Simulation summary

compound; space group; case; method; remark; bulk modulus [GPa]; measured
Ga₂InScO₆; P3̄m1, #164; -; LDA; -; 205; -
dhcp Mg; P63/mmc; started as P63/mmc; PBEsol; -; 37; Mg (hcp, P63/mmc): bulk modulus = 35.6 GPa (298 K, annealed)
NiAs-type beryllium telluride; -; -; PBE; doubtful; 98; BeTe (zinc blende (B3), F-43m): bulk modulus = 66.8 GPa (powder, 300 K)
Cu₂NiCo; Pmm2, #25; -; MACE-MPA-0 (machine-learned potential); -; 160; -